formula, space group, system, theory, remark, result, experiment
SrMg2Zn2 intermetallic, I4/mmm, -, r2SCAN+rVV10, -, cell volume per atom 23.7 A^3/atom, -
MgCu2SiS2Se2, C2, "As substituting for S, 1 in 8", DFT (r2SCAN), -, substitutional energy 1.92 eV, -
ε-vanadium oxyphosphate, Cc, "substitutional germanium on the phosphorus site, 1 of 4 replaced", hybrid DFT (HSE06), doubtful: it includes the strain energy of another functional's geometry, substitutional energy 5.35 eV, -
MgS2C2O6F6, R-3, "ultrathin sheet, 2-layer", vdW-DF-cx, -, electron affinity χ 1.32 eV, -
CaAuCuGe2 (calcium gold copper germanide), I-4m2, "neutral gold vacancy, 25-atom simulation cell", AM05, -, D(E) averaged from about 0.4 eV below to about 0.4 eV above EF 0.374 states/eV per atom, -
Mg5La4Y intermetallic, P4/mmm, "(1 1 0) facet, 11.0 Å thick film", hybrid DFT (HSE06), -, vacuum work function 3.15 eV, -
La2Pd2Ge (lanthanum palladium germanide), P4/mbm, "(1 0 1) facet, 10.6 Å thick film", vdW-DF3-opt1, -, calculated bandgap 0.00 eV, -
IrCo5Al6 intermetallic, Cmmm, -, vdW-DF-cx, doubtful: it includes the strain energy of another functional's geometry, formation energy per atom -0.64 eV/atom, -
tetragonal barium molybdate(VI), -, "(0 0 1) facet, 12.6 Å thick film", HISS, doubtful: it includes the strain energy of another functional's geometry, E_surf 0.39 J/m2, -
CrRh3 intermetallic, I4/mmm, "(1 0 0) facet, 3.7 Å thick film", TASK, doubtful, vacuum work function 3.99 eV, -
CoTeBr, Pmmn, "sheet, 1 layer", r2SCAN+rVV10, -, cleavage energy Ecl 0.31 J/m2, -
Zr2ZnN (zirconium zinc nitride), R-3m, "(11-20) facet, 8.1 Å thick film", vdW-DF-cx, -, vacuum work function 2.68 eV, -
Cd2Hg3ZnSe6 (cadmium mercury zinc selenide), P3m1, "neutral mercury vacancy (site 2 of 3), 36-atom simulation cell", r2SCAN+D3(BJ), "doubtful: the moment doesn't fit the electron count, so bands are partly filled on this k-mesh", calculated maximum gap around the Fermi energy 0.265 eV; calculated energy separation between the highest filled and lowest empty states 0.000 eV, -
Fe3Ni2 intermetallic, Pmna, "(1 0 0) facet, 8.0 Å thick film", r2SCAN+rVV10, -, net magnetization 2.00 μB per atom, -
Ba3Sb2P, P-62m, -, DFT (r2SCAN), -, lattice parameter a 9.018 Å; cell length c 6.816 Å, -
InGa2Te4 (indium gallium telluride), I-4, "neutral gallium-on-indium antisite, relative to the pure elements, supercell of 35 atoms", MS0, doubtful: it includes the strain energy of another functional's geometry, defect formation energy 0.03 eV, -
MnP-type zirconium monotelluride, -, -, optB86b-vdW, -, cell volume per atom 24.3 A^3/atom, "volume 24.20 Å³/atom (293 K, diffraction)"
Ni2InSnBi2 intermetallic, P42/mcm, -, r2SCAN+rVV10, -, D(E) averaged from about 0.4 eV below to about 0.4 eV above EF 0.467 states/eV per atom; Ni2InSn3–Ni2InBi3 mixing energy (P42/mcm endmembers as reference) 25.54 meV/atom, -
Zr2Ti2VN5 (zirconium titanium vanadium nitride), R-3m, "neutral titanium vacancy, 40-atom simulation cell", hybrid DFT (HSE06), -, D(E) averaged from about 0.4 eV below to about 0.4 eV above EF 0.291 states/eV per atom, -
BaMn2Bi2, I4/mmm, "(101) surface, 4.3 Å film", SevenNet-0 (machine-learned potential), not the ground state, E_surf 0.34 J/m2, -
Pb4SnSeTe4, R-3m, -, PET-OMat-S (machine-learned potential), -, cell volume per atom 33.8 A^3/atom, -
Pt8Cu intermetallic, I4/mmm, "substitutional nickel on the platinum site (next to 2 Cu and 10 Pt), with 12.5% nickel", DFT (r2SCAN), -, D(E) averaged from about 0.4 eV below to about 0.4 eV above EF 1.085 states/eV per atom; spin polarization around the Fermi energy -19.53 %; maximum local spin moment 1.079 μ_B, -
Cu8In, I4/mmm, "(100) surface, 11.6 Å film", DFT-PBEsol, -, E_surf 1.71 J/m2, -
CuFeSb (copper iron antimonide), -, "(100) thin film, about 8 Å thick, with gold in place of the outermost copper", DFT-PBEsol, -, D(E) averaged from about 0.2 eV below to about 0.2 eV above EF 0.622 states/eV per atom; spin polarization around the Fermi energy -33.30 %; maximum local spin moment 2.498 μ_B, -